Relaxed structures from a DFT study of Se on O's site in LiNbO3 (R3c)

They can include metastable forms and reference structures, such as a clean host or a free molecule. Learned potentials proposed many of the starting structures, and made any amorphous part.

A periodic cell (Li38Nb38O113Se, charge +1, atomic moments summing to 0.7 μB), relaxed in r2SCAN with forces of up to 0.12 eV/Å left:
190
Lattice="7.7065 10.3818 4.6279 12.8441 -1.4831 -4.6279 -5.1376 11.8649 -4.6279" pbc="T T T"
O 8.544 8.843 -7.835
O 6.18 10.38 -7.809
O 8.613 11.616 -7.681
Li 7.838 13.352 -7.146
Li 10.431 8.823 -6.984
Li 5.105 8.883 -6.954
Nb 7.897 10.016 -6.453
Nb 2.515 10.351 -6.282
Nb 10.278 5.919 -6.233
Nb 10.269 14.838 -6.225
O 9.293 4.564 -5.35
O 6.834 5.737 -5.362
O 9.586 7.478 -5.387
O 6.762 8.935 -5.401
O 1.548 8.998 -5.365
O 11.854 9.006 -5.36
O 4.177 10.069 -5.386
O -0.899 10.211 -5.351
O 9.419 10.195 -5.379
Se 6.578 11.863 -5.398
O 11.945 14.638 -5.36
O 9.588 16.391 -5.363
O 11.854 17.913 -5.366
O 12.161 3.019 -5.349
O 11.951 5.754 -5.349
O 4.472 7.442 -5.346
O 1.928 11.906 -5.332
O 12.146 11.917 -5.341
O 4.078 13.532 -5.34
O 9.248 13.504 -5.337
O 6.797 14.733 -5.261
Li 10.281 2.955 -4.604
Li 2.58 7.422 -4.607
Li 7.731 7.366 -4.58
Li 12.858 7.414 -4.617
Li 4.476 11.726 -4.568
Li 0.002 11.852 -4.618
Li 10.231 11.875 -4.629
Li 12.796 16.292 -4.627
Li 7.719 16.388 -4.599
Nb 15.375 17.645 -4.037
Nb 10.309 -0.061 -3.921
Nb 7.719 4.432 -3.907
Nb 12.841 4.46 -3.919
Nb 0.019 8.905 -3.913
Nb 5.131 8.865 -3.931
Nb 10.29 8.884 -3.91
Nb -2.549 13.325 -3.932
Nb 12.843 13.334 -3.91
Nb 2.491 13.411 -3.919
Nb 10.272 17.791 -3.92
Nb 7.769 13.493 -3.786
O 13.858 3.099 -3.058
O 6.139 7.529 -3.05
O 11.267 7.521 -3.05
O 8.6 8.72 -3.062
O 13.736 8.722 -3.053
O 5.782 10.471 -3.095
O 13.539 14.887 -3.056
O 0.993 16.423 -3.056
O 16.402 16.395 -3.069
O 13.766 17.617 -3.053
O 10.961 19.345 -3.076
O 8.639 -0.198 -3.025
O 5.833 1.533 -3.034
O 11.017 1.481 -2.991
O 3.56 3.079 -3.047
O 8.726 3.078 -3.045
O 11.173 4.248 -3.033
O 6.035 4.263 -3.04
O 3.267 5.988 -3.031
O 8.399 5.985 -3.045
O 13.528 5.994 -3.046
O 1.006 7.541 -3.036
O -1.663 8.687 -3.049
O 3.477 8.719 -3.034
O 10.951 10.436 -3.043
O 16.104 10.44 -3.037
O 0.691 10.455 -3.041
O -1.564 11.964 -3.049
O 8.7 12.016 -3.041
O 13.841 11.986 -3.035
O 3.516 12.054 -3.012
O 0.842 13.205 -3.034
O 11.168 13.178 -3.035
O 16.312 13.169 -3.026
O -1.913 14.871 -3.028
O 3.271 14.916 -3.042
O 8.508 15.04 -3.013
O 11.289 16.446 -3.042
O 6.15 16.461 -3.022
O 3.463 17.62 -3.049
O 8.602 17.674 -3.031
O 6.117 13.286 -2.887
Li 7.738 1.482 -2.299
Li 0.006 5.937 -2.301
Li 5.151 5.931 -2.299
Li 10.28 5.926 -2.296
Li 15.416 5.933 -2.308
Li 2.574 10.4 -2.299
Li 7.704 10.392 -2.34
Li 12.851 10.383 -2.306
Li 15.413 14.804 -2.283
Li -0.038 14.854 -2.285
Li 5.152 14.879 -2.269
Li 10.333 14.862 -2.264
Li 7.682 19.292 -2.304
Nb 0.009 2.971 -1.608
Nb 5.109 2.974 -1.62
Nb 10.291 2.98 -1.575
Nb 2.571 7.413 -1.592
Nb 7.713 7.417 -1.603
Nb 12.854 7.426 -1.602
Nb 17.982 7.4 -1.619
Nb -0.002 11.867 -1.589
Nb 5.141 11.892 -1.606
Nb 10.28 11.873 -1.6
Nb 15.439 11.853 -1.587
Nb 2.584 16.262 -1.638
Nb 12.869 16.291 -1.606
Nb 7.723 16.361 -1.568
Nb 5.139 20.744 -1.613
O 1.888 0.049 -0.752
O 1.84 17.836 -0.767
O 4.151 19.345 -0.794
O 1.69 20.552 -0.771
O 4.145 1.592 -0.734
O 1.673 2.78 -0.715
O 6.789 2.809 -0.713
O 4.438 4.507 -0.733
O 9.591 4.527 -0.732
O 1.572 6.051 -0.728
O 6.712 6.057 -0.738
O 11.849 6.066 -0.734
O 4.25 7.237 -0.728
O 9.385 7.248 -0.73
O 14.528 7.242 -0.74
O 1.891 8.962 -0.73
O 7.022 8.964 -0.747
O 12.159 8.97 -0.744
O 17.303 8.955 -0.75
O 4.147 10.523 -0.735
O 9.287 10.51 -0.741
O 14.428 10.496 -0.726
O 19.564 10.504 -0.747
O 1.673 11.699 -0.724
O 6.811 11.682 -0.734
O 11.959 11.696 -0.727
O 17.105 11.672 -0.701
O 4.451 13.418 -0.709
O 9.591 13.417 -0.729
O 14.744 13.398 -0.72
O 1.579 14.943 -0.735
O 11.858 14.944 -0.731
O 6.734 14.991 -0.704
O 4.238 16.142 -0.724
O 9.399 16.169 -0.689
O 7.012 17.894 -0.722
Li 2.56 4.448 0.023
Li 7.709 4.483 -0.01
Li 5.14 8.906 -0.003
Li 10.278 8.905 0.004
Li 15.423 8.894 -0.012
Li 2.574 13.347 0.036
Li 7.706 13.352 0.014
Li 12.86 13.352 0.009
Li 5.163 17.794 0.013
Nb 5.136 5.929 0.707
Nb 10.282 5.938 0.713
Nb 2.575 10.384 0.707
Nb 7.705 10.385 0.7
Nb 12.836 10.397 0.7
Nb 5.14 14.827 0.722
Nb 10.276 14.845 0.716
O 3.466 5.751 1.591
O 5.825 7.473 1.567
O 10.97 7.49 1.564
O 3.564 9.016 1.573
O 8.706 9.027 1.566
O 13.829 9.008 1.571
O 6.035 10.202 1.577
O 11.172 10.203 1.577
O 8.392 11.927 1.577
O 6.137 13.465 1.582
O 8.603 14.658 1.592
O 5.828 16.369 1.596
Li 7.713 7.423 2.261
Li 5.149 11.859 2.324
Li 10.268 11.853 2.318
Li 7.697 10.361 4.501

A periodic cell (Li38Nb38O113Se, charge +3, atomic moments summing to 0.8 μB), relaxed in r2SCAN with forces of up to 0.12 eV/Å left:
190
Lattice="7.7065 10.3818 4.6279 12.8441 -1.4831 -4.6279 -5.1376 11.8649 -4.6279" pbc="T T T"
O 8.551 8.815 -7.792
O 6.14 10.379 -7.755
O 8.623 11.582 -7.725
Li 8.008 13.339 -7.208
Li 10.465 8.813 -6.963
Li 5.089 8.862 -6.914
Nb 7.959 10.046 -6.491
Nb 2.494 10.376 -6.259
Nb 10.269 5.94 -6.233
Nb 10.264 14.84 -6.223
Se 6.277 11.938 -5.903
O 9.267 4.58 -5.356
O 4.495 7.473 -5.355
O 9.574 7.495 -5.382
O 1.536 9.005 -5.363
O 11.853 9.006 -5.352
O 6.753 9.098 -5.371
O 4.151 10.113 -5.353
O 9.429 10.232 -5.361
O 9.173 13.459 -5.412
O 11.846 17.894 -5.358
O 12.138 2.999 -5.331
O 6.826 5.737 -5.329
O 11.93 5.75 -5.331
O -0.901 10.211 -5.336
O 1.892 11.929 -5.326
O 12.148 11.918 -5.323
O 4.056 13.545 -5.324
O 11.928 14.623 -5.348
O 6.756 14.682 -5.257
O 9.571 16.352 -5.328
Li 10.249 3.051 -4.704
Li 2.583 7.42 -4.613
Li 7.711 7.403 -4.572
Li 12.854 7.419 -4.611
Li -0.009 11.839 -4.606
Li 10.233 11.895 -4.626
Li 12.772 16.257 -4.606
Li 7.68 16.397 -4.612
Li 4.567 11.721 -4.394
Nb 10.153 -0.217 -4.13
Nb -2.502 13.314 -3.951
Nb 15.357 17.611 -4.035
Nb 7.723 4.445 -3.905
Nb 12.843 4.459 -3.933
Nb 0.023 8.914 -3.9
Nb 5.128 8.881 -3.925
Nb 10.285 8.896 -3.904
Nb 12.839 13.327 -3.897
Nb 2.471 13.396 -3.906
Nb 10.262 17.786 -3.901
Nb 7.75 13.5 -3.849
O 8.762 3.052 -3.056
O 13.885 3.115 -3.074
O 6.152 7.546 -3.059
O 5.754 10.509 -3.117
O 8.673 12.002 -3.105
O 0.981 16.427 -3.055
O 16.399 16.384 -3.065
O 10.932 19.342 -3.055
O 8.632 -0.182 -3.008
O 5.823 1.545 -3.031
O 3.553 3.086 -3.046
O 11.173 4.161 -3.029
O 6.042 4.263 -3.032
O 3.256 5.989 -3.03
O 8.406 5.97 -3.02
O 13.503 5.983 -3.034
O 0.998 7.544 -3.031
O 11.264 7.524 -3.043
O -1.665 8.684 -3.042
O 3.474 8.714 -3.028
O 8.599 8.713 -3.05
O 13.74 8.71 -3.031
O 10.95 10.438 -3.035
O 16.116 10.428 -3.011
O 0.693 10.457 -3.026
O -1.563 11.953 -3.04
O 13.845 11.986 -3.009
O 3.46 12.056 -2.97
O 0.821 13.211 -3.021
O 6.062 13.191 -3.026
O 11.156 13.18 -3.038
O 16.319 13.152 -3.021
O -1.921 14.862 -3.026
O 3.25 14.92 -3.03
O 8.476 14.948 -2.98
O 13.528 14.887 -3.04
O 11.283 16.442 -3.031
O 6.148 16.452 -3.031
O 3.465 17.622 -3.03
O 8.591 17.631 -3.018
O 13.762 17.622 -3.03
O 11.187 1.186 -2.666
Li 7.682 10.399 -2.361
Li 7.728 1.486 -2.3
Li 0.003 5.938 -2.311
Li 15.378 5.939 -2.297
Li 5.148 5.951 -2.326
Li 10.287 5.956 -2.292
Li 2.568 10.39 -2.263
Li 12.838 10.376 -2.304
Li -0.049 14.85 -2.261
Li 5.163 14.839 -2.305
Li 15.42 14.791 -2.276
Li 7.694 19.293 -2.298
Li 10.33 14.851 -2.242
Nb 0 2.967 -1.606
Nb 5.119 2.964 -1.641
Nb 10.215 3.048 -1.551
Nb 2.565 7.418 -1.594
Nb 7.709 7.428 -1.592
Nb 12.829 7.419 -1.602
Nb 0.005 11.869 -1.569
Nb 5.142 11.889 -1.595
Nb 10.253 11.874 -1.615
Nb 15.417 11.855 -1.59
Nb 2.598 16.245 -1.63
Nb 12.864 16.293 -1.594
Nb 7.697 16.368 -1.551
Nb 5.136 20.745 -1.596
O 1.887 0.053 -0.758
O 1.823 17.832 -0.767
O 4.134 19.353 -0.785
O 4.145 1.585 -0.743
O 1.655 2.775 -0.708
O 6.767 2.823 -0.707
O 4.422 4.506 -0.723
O 9.545 4.547 -0.694
O 1.553 6.052 -0.735
O 6.698 6.062 -0.737
O 11.812 6.053 -0.741
O 4.236 7.236 -0.719
O 14.5 7.195 -0.731
O 9.374 7.252 -0.705
O 17.227 8.882 -0.749
O 1.889 8.964 -0.724
O 7.002 8.966 -0.74
O 12.158 8.962 -0.73
O 4.143 10.525 -0.728
O 9.262 10.513 -0.749
O 14.428 10.499 -0.719
O 19.53 10.498 -0.729
O 1.669 11.7 -0.694
O 6.805 11.691 -0.73
O 11.931 11.689 -0.727
O 4.459 13.434 -0.733
O 9.583 13.415 -0.732
O 14.745 13.39 -0.712
O 1.573 14.949 -0.715
O 6.718 14.972 -0.724
O 11.848 14.959 -0.722
O 4.236 16.152 -0.712
O 9.379 16.166 -0.69
O 6.993 17.883 -0.703
O 1.67 20.58 -0.733
O 17.119 11.697 -0.643
Li 2.526 4.444 0.008
Li 7.675 4.501 0.023
Li 15.292 8.824 -0.013
Li 5.124 8.91 -0.044
Li 10.265 8.918 0.004
Li 2.589 13.347 0.03
Li 7.702 13.351 0.011
Li 12.839 13.353 -0.007
Li 5.16 17.806 0.028
Nb 5.101 5.864 0.667
Nb 10.285 5.965 0.744
Nb 2.575 10.376 0.723
Nb 7.705 10.377 0.705
Nb 12.81 10.407 0.698
Nb 5.147 14.831 0.723
Nb 10.26 14.846 0.721
O 3.466 5.75 1.621
O 5.84 7.449 1.57
O 10.992 7.495 1.586
O 3.562 8.998 1.573
O 8.707 9.016 1.565
O 13.824 9.026 1.569
O 6.029 10.19 1.593
O 11.16 10.207 1.583
O 8.377 11.917 1.587
O 6.133 13.459 1.575
O 8.591 14.653 1.602
O 5.828 16.366 1.604
Li 7.758 7.401 2.241
Li 5.178 11.848 2.18
Li 10.252 11.847 2.297
Nb 5.185 8.741 2.927
Li 7.725 10.394 4.471

A periodic cell (Li38Nb38O113Se, charge +4), relaxed in r2SCAN with forces of up to 0.15 eV/Å left:
190
Lattice="7.7065 10.3818 4.6279 12.8441 -1.4831 -4.6279 -5.1376 11.8649 -4.6279" pbc="T T T"
O 8.542 8.811 -7.727
O 8.65 11.601 -7.68
O 6.183 10.583 -7.595
Li 10.445 8.844 -6.98
Li 5.118 8.936 -6.927
Nb 7.862 10.032 -6.502
Nb 10.382 15.029 -6.406
Nb 10.26 5.939 -6.257
Se 7.698 13.024 -6.302
Nb 2.565 10.376 -6.249
O 9.293 4.567 -5.356
O 6.822 5.769 -5.381
O 11.949 5.759 -5.376
O 4.476 7.495 -5.375
O 9.582 7.482 -5.388
O 1.578 9.028 -5.364
O 6.725 9.037 -5.384
O 11.833 9.032 -5.385
O -0.887 10.216 -5.359
O 4.25 10.215 -5.384
O 9.351 10.249 -5.361
O 1.889 11.94 -5.373
O 12.159 11.936 -5.373
O 4.163 13.447 -5.373
O 9.209 13.443 -5.41
O 6.856 14.47 -5.372
O 11.906 14.637 -5.382
O 9.568 16.369 -5.364
O 11.854 17.919 -5.383
O 12.219 2.969 -5.333
Li 10.301 2.956 -4.722
Li 7.713 16.376 -4.654
Li 2.587 7.441 -4.617
Li 7.704 7.42 -4.611
Li 12.85 7.455 -4.641
Li 0.023 11.848 -4.644
Li 10.289 11.845 -4.626
Li 12.789 16.284 -4.636
Li 4.936 11.841 -4.503
Nb 15.364 17.607 -4.077
Nb 10.232 -0.038 -3.978
Nb 7.669 4.514 -4
Nb 12.84 4.538 -3.965
Nb -2.453 13.346 -3.996
Nb 2.532 13.329 -3.952
Li 12.884 1.642 -3.926
Nb 0.022 8.923 -3.914
Nb 5.144 8.922 -3.929
Nb 10.294 8.913 -3.944
Nb 12.826 13.338 -3.921
Nb 10.267 17.829 -3.929
Nb 7.731 13.449 -3.671
O 13.922 3.16 -3.153
O 8.589 -0.178 -3.064
O 5.809 1.557 -3.057
O 10.902 1.563 -3.114
O 6.024 4.292 -3.062
O 3.269 6.005 -3.058
O 8.398 5.986 -3.061
O 13.544 6.033 -3.057
O 1.016 7.562 -3.057
O 6.146 7.562 -3.067
O 11.27 7.554 -3.063
O -1.661 8.693 -3.052
O 3.475 8.747 -3.057
O 8.6 8.716 -3.064
O 5.825 10.507 -3.111
O 10.953 10.454 -3.067
O 16.093 10.452 -3.053
O -1.545 11.978 -3.067
O 3.549 11.999 -3.058
O 8.66 11.956 -3.067
O 0.881 13.192 -3.054
O 6 13.2 -3.051
O 11.133 13.17 -3.08
O 16.308 13.172 -3.067
O 3.261 14.893 -3.076
O 13.513 14.903 -3.079
O 0.989 16.435 -3.075
O 6.19 16.413 -3.088
O 16.409 16.389 -3.08
O 11.29 16.46 -3.066
O 3.484 17.604 -3.077
O 13.769 17.647 -3.061
O 10.973 19.355 -3.056
O 3.556 3.106 -3.047
O 8.656 3.091 -3.041
O 11.209 4.253 -3.025
O 13.732 8.736 -3.045
O 0.698 10.468 -3.046
O 13.828 11.996 -3.049
O -1.912 14.883 -3.042
O 8.513 14.961 -2.988
O 8.61 17.647 -3.04
Li 5.14 5.979 -2.35
Li 7.655 1.451 -2.339
Li 10.307 5.947 -2.314
Li 0.025 5.966 -2.333
Li 15.415 6.046 -2.327
Li 2.569 10.394 -2.324
Li 7.693 10.375 -2.341
Li 12.844 10.389 -2.315
Li -0.015 14.83 -2.298
Li 15.394 14.798 -2.333
Li 5.143 14.858 -2.316
Li 10.351 14.856 -2.285
Li 7.714 19.31 -2.31
Nb 10.111 2.973 -1.733
Nb 2.598 16.226 -1.687
Nb 5.16 3.015 -1.649
Nb 2.583 7.448 -1.616
Nb 12.842 7.444 -1.611
Nb 18.009 7.389 -1.631
Nb 7.757 7.457 -1.648
Nb 0.019 11.882 -1.602
Nb 5.122 11.855 -1.583
Nb 10.299 11.865 -1.601
Nb 15.408 11.859 -1.618
Nb 12.824 16.342 -1.645
Nb 7.715 16.384 -1.567
Nb 5.153 20.761 -1.613
O 4.147 1.617 -0.757
O 6.822 2.801 -0.755
O 1.573 6.086 -0.776
O 6.735 6.053 -0.763
O 11.853 6.062 -0.757
O 7.024 8.965 -0.753
O 9.288 10.5 -0.763
O 6.817 11.7 -0.757
O 4.448 13.42 -0.761
O 9.597 13.419 -0.761
O 6.727 14.972 -0.763
O 11.855 14.969 -0.756
O 4.249 16.146 -0.755
O 1.847 17.826 -0.788
O 4.14 19.377 -0.781
O 1.893 0.056 -0.748
O 1.59 2.773 -0.694
O 4.447 4.516 -0.732
O 9.644 4.48 -0.734
O 9.392 7.227 -0.74
O 14.529 7.24 -0.742
O 4.266 7.25 -0.747
O 1.891 8.977 -0.732
O 12.158 8.975 -0.736
O 17.332 8.952 -0.73
O 4.147 10.495 -0.731
O 14.418 10.509 -0.738
O 19.585 10.577 -0.714
O 1.684 11.704 -0.728
O 11.96 11.698 -0.735
O 17.09 11.677 -0.748
O 14.737 13.418 -0.749
O 1.567 14.961 -0.749
O 9.394 16.185 -0.718
O 7.007 17.903 -0.727
O 1.694 20.593 -0.723
Li 2.522 4.472 -0.129
Li 7.717 13.362 -0.071
Li 7.742 4.456 -0.02
Li 5.132 8.915 -0.005
Li 10.283 8.908 -0.001
Li 15.4 8.901 -0.017
Li 12.852 13.347 -0.024
Li 2.573 13.354 0.01
Li 5.164 17.815 -0.001
Nb 5.255 5.961 0.612
Nb 10.317 5.936 0.711
Nb 2.562 10.389 0.71
Nb 7.715 10.362 0.671
Nb 12.848 10.383 0.709
Nb 5.123 14.855 0.678
Nb 10.304 14.861 0.681
O 8.428 11.923 1.533
O 6.117 13.447 1.524
O 8.596 14.685 1.538
O 3.509 5.842 1.58
O 5.858 7.486 1.566
O 10.981 7.473 1.577
O 3.59 9.047 1.579
O 8.716 9.025 1.555
O 13.847 9.023 1.576
O 6.059 10.214 1.587
O 11.175 10.197 1.579
O 5.832 16.357 1.586
Li 7.764 7.411 2.237
Li 5.128 11.862 2.283
Li 10.292 11.856 2.269
Nb 7.704 13.352 2.834
Li 7.72 10.429 4.392

A periodic cell (Li38Nb38O113Se, charge +4), relaxed in r2SCAN:
190
Lattice="7.7065 10.3818 4.6279 12.8441 -1.4831 -4.6279 -5.1376 11.8649 -4.6279" pbc="T T T"
O 8.538 8.846 -7.763
O 8.607 11.616 -7.712
O 6.02 10.521 -7.571
Li 7.936 13.381 -7.15
Li 10.49 8.806 -6.974
Li 5.072 8.836 -6.916
Nb 8.049 10.104 -6.456
Nb 2.514 10.394 -6.268
Se 6.016 11.763 -6.284
Nb 10.242 14.837 -6.252
Nb 10.283 5.958 -6.247
O 9.262 4.604 -5.378
O 4.513 7.497 -5.375
O 9.595 7.515 -5.393
O 1.544 9.018 -5.382
O 11.876 9.001 -5.355
O 6.778 9.192 -5.365
O 1.882 11.945 -5.358
O 9.187 13.426 -5.423
O 11.937 14.638 -5.369
O 11.844 17.906 -5.37
O 12.142 2.997 -5.337
O 11.94 5.749 -5.335
O 6.834 5.753 -5.341
O 4.152 10.149 -5.326
O -0.893 10.215 -5.344
O 9.511 10.246 -5.346
O 12.151 11.929 -5.348
O 4.091 13.523 -5.339
O 6.78 14.523 -5.348
O 9.575 16.331 -5.328
Li 10.263 3.116 -4.722
Li 2.595 7.426 -4.632
Li 7.727 7.427 -4.585
Li 12.867 7.413 -4.628
Li 0.002 11.848 -4.616
Li 10.275 11.893 -4.607
Li 12.783 16.294 -4.631
Li 7.677 16.368 -4.627
Li 4.721 11.799 -4.323
Nb -2.497 13.329 -3.961
Nb 12.797 13.396 -3.961
Nb 15.365 17.635 -4.041
Nb 7.728 4.457 -3.922
Nb 12.86 4.472 -3.949
Nb 0.043 8.917 -3.915
Nb 5.143 8.889 -3.925
Nb 10.316 8.881 -3.894
Nb 2.489 13.379 -3.921
Nb 7.784 13.481 -3.861
Nb 10.27 17.792 -3.905
O 8.63 -0.168 -3.061
O 3.562 3.096 -3.054
O 8.772 3.05 -3.083
O 13.895 3.109 -3.082
O 6.174 7.545 -3.077
O -1.649 8.681 -3.053
O 8.626 8.707 -3.057
O 5.776 10.491 -3.092
O 8.691 11.978 -3.116
O 13.798 11.982 -3.06
O 6.057 13.12 -3.131
O 11.154 13.191 -3.056
O 16.301 13.172 -3.078
O 13.534 14.896 -3.053
O 0.99 16.434 -3.06
O 6.17 16.424 -3.067
O 16.416 16.412 -3.07
O 10.939 19.346 -3.053
O 5.826 1.554 -3.049
O 11.196 4.166 -3.038
O 6.053 4.268 -3.045
O 3.266 5.993 -3.038
O 8.419 5.969 -3.031
O 13.531 5.981 -3.043
O 1.015 7.546 -3.046
O 11.282 7.5 -3.046
O 3.49 8.713 -3.031
O 13.737 8.707 -3.04
O 10.968 10.435 -3.034
O 16.1 10.449 -3.043
O 0.695 10.461 -3.038
O -1.567 11.962 -3.046
O 3.477 12.047 -2.987
O 0.836 13.205 -3.04
O -1.902 14.868 -3.04
O 3.25 14.912 -3.043
O 8.475 14.925 -2.988
O 11.296 16.446 -3.045
O 3.481 17.615 -3.048
O 8.6 17.622 -3.028
O 13.769 17.636 -3.034
O 11.122 1.232 -2.841
Li 7.698 10.382 -2.371
Li 7.717 1.49 -2.319
Li 0.012 5.945 -2.325
Li 10.3 5.939 -2.297
Li 15.4 5.95 -2.305
Li 5.163 5.953 -2.341
Li 12.803 10.347 -2.32
Li 2.572 10.389 -2.283
Li -0.026 14.846 -2.302
Li 5.174 14.808 -2.348
Li 15.444 14.829 -2.3
Li 7.713 19.298 -2.309
Li 10.332 14.866 -2.235
Nb 15.262 11.901 -1.725
Nb -0.003 2.972 -1.616
Nb 5.137 2.969 -1.646
Nb 10.22 3.029 -1.587
Nb 2.58 7.42 -1.603
Nb 7.723 7.423 -1.598
Nb 12.84 7.413 -1.605
Nb 0.011 11.871 -1.578
Nb 5.161 11.878 -1.598
Nb 10.259 11.872 -1.618
Nb 2.609 16.255 -1.645
Nb 12.871 16.303 -1.603
Nb 7.697 16.371 -1.563
Nb 5.151 20.757 -1.604
O 1.898 0.062 -0.755
O 17.205 8.909 -0.783
O 7.022 8.966 -0.753
O 17.081 11.806 -0.755
O 4.482 13.441 -0.763
O 1.845 17.852 -0.775
O 4.128 19.382 -0.78
O 4.147 1.602 -0.742
O 1.648 2.776 -0.716
O 6.79 2.821 -0.73
O 4.434 4.51 -0.732
O 9.579 4.522 -0.707
O 11.836 6.039 -0.748
O 1.564 6.052 -0.745
O 6.711 6.064 -0.74
O 4.249 7.243 -0.72
O 9.394 7.233 -0.719
O 14.514 7.188 -0.737
O 1.898 8.97 -0.736
O 12.173 8.962 -0.739
O 4.158 10.53 -0.724
O 9.275 10.511 -0.749
O 14.441 10.517 -0.736
O 19.523 10.484 -0.72
O 1.68 11.702 -0.715
O 6.819 11.703 -0.724
O 11.943 11.695 -0.741
O 9.596 13.416 -0.738
O 14.726 13.417 -0.744
O 1.58 14.958 -0.731
O 6.72 14.965 -0.744
O 11.852 14.972 -0.73
O 4.25 16.167 -0.728
O 9.383 16.163 -0.705
O 6.997 17.881 -0.712
O 1.647 20.633 -0.681
Li 5.141 8.916 -0.057
Li 2.605 13.354 -0.061
Li 2.534 4.44 -0.017
Li 7.694 4.492 0.009
Li 15.282 8.82 -0.007
Li 10.277 8.908 -0.006
Li 7.708 13.358 0.009
Li 12.825 13.368 0.003
Li 5.158 17.827 0.017
Nb 17.725 10.366 0.266
Nb 5.109 5.869 0.661
Nb 10.305 5.96 0.731
Nb 2.568 10.375 0.712
Nb 7.726 10.37 0.695
Nb 12.817 10.409 0.692
Nb 10.264 14.849 0.715
Nb 5.149 14.851 0.702
O 3.472 5.749 1.616
O 5.851 7.45 1.579
O 10.998 7.486 1.586
O 3.569 9.014 1.572
O 8.717 9.012 1.563
O 13.836 9.034 1.553
O 6.039 10.18 1.574
O 11.167 10.212 1.578
O 8.377 11.913 1.592
O 6.134 13.474 1.566
O 8.595 14.648 1.601
O 5.833 16.371 1.599
Li 5.162 11.852 1.949
Li 7.782 7.386 2.222
Li 10.258 11.863 2.291
Nb 5.197 8.748 2.916
Li 7.752 10.418 4.439

A periodic cell (Li16Nb16O47Se, charge +4), relaxed in r2SCAN with forces of up to 0.36 eV/Å left:
80
Lattice="-5.1376 -8.8986 0 -10.2753 0 0 -5.1376 -2.9662 -9.2559" pbc="T T T"
Li -12.798 -7.432 -9.206
Nb -17.996 -10.351 -8.567
Nb -15.429 -6.067 -8.64
Nb -10.274 -5.921 -8.585
Nb -12.843 -10.362 -8.502
O -17.23 -8.837 -7.676
O -14.393 -7.283 -7.665
O -9.219 -7.267 -7.704
O -14.56 -4.479 -7.701
O -9.603 -4.36 -7.747
O -11.905 -2.872 -7.703
O -14.491 -10.564 -7.612
O -9.364 -10.514 -7.581
O -12.141 -8.835 -7.625
O -11.897 -6.161 -7.635
O -6.759 -6.031 -7.59
O -6.631 -2.766 -7.583
Li -10.248 -8.799 -7.128
Li -7.742 -4.315 -7.01
Li -15.351 -8.935 -6.909
Li -12.736 -4.58 -6.922
Nb -4.927 -3.23 -6.491
Nb -7.618 -7.41 -6.372
Nb -10.402 -3.055 -6.338
Nb -12.819 -7.411 -6.201
O -8.62 -8.86 -5.414
O -13.928 -8.679 -5.352
O -11.335 -4.388 -5.386
O -6.131 -4.18 -5.351
O -8.703 -3.345 -5.424
O -15.964 -10.379 -5.319
O -11.129 -7.797 -5.308
O -16.331 -7.568 -5.314
O -8.438 -5.985 -5.306
O -13.494 -5.876 -5.336
O -13.726 -3.116 -5.319
Li -14.02 -10.487 -4.968
Li -10.391 -5.929 -4.636
Li -5.081 -5.864 -4.575
Li -12.713 -1.565 -4.627
Se -6.688 -1.606 -4.466
Nb -7.808 -4.636 -4.049
Nb -15.466 -8.77 -3.864
Nb -9.847 -8.746 -3.947
Nb -12.819 -4.425 -3.883
O -11.8 -9.2 -3.202
O -6.877 -2.842 -3.19
O -6.683 -5.779 -3.051
O -9.242 -1.291 -3.063
O -6.845 -9.034 -3.013
O -14.701 -7.311 -2.993
O -9.431 -7.24 -2.979
O -11.783 -5.805 -3.044
O -9.339 -4.564 -2.975
O -4.219 -4.626 -3.025
O -12.129 -2.886 -3.025
O -4.096 -1.348 -3.006
Li -10.256 -2.899 -2.437
Li -12.833 -7.331 -2.339
Li -5.038 -2.963 -2.276
Li -7.612 -7.366 -2.153
Nb -10.261 -5.932 -1.569
Nb -5.146 -5.88 -1.592
Nb -7.761 -1.472 -1.556
Nb -2.528 -1.474 -1.557
O -11.268 -7.308 -0.755
O -6.057 -1.652 -0.755
O -13.534 -8.812 -0.74
O -8.34 -8.833 -0.676
O -6.145 -7.238 -0.724
O -13.744 -6.116 -0.69
O -8.621 -6.083 -0.651
O -11.018 -4.383 -0.692
O -5.833 -4.337 -0.747
O -8.672 -2.882 -0.748
O -3.545 -2.84 -0.735
O -11.114 -1.641 -0.692
Li -5.181 -8.842 -0.204
Li -10.245 -8.912 -0.058
Li -2.66 -4.452 -0.111
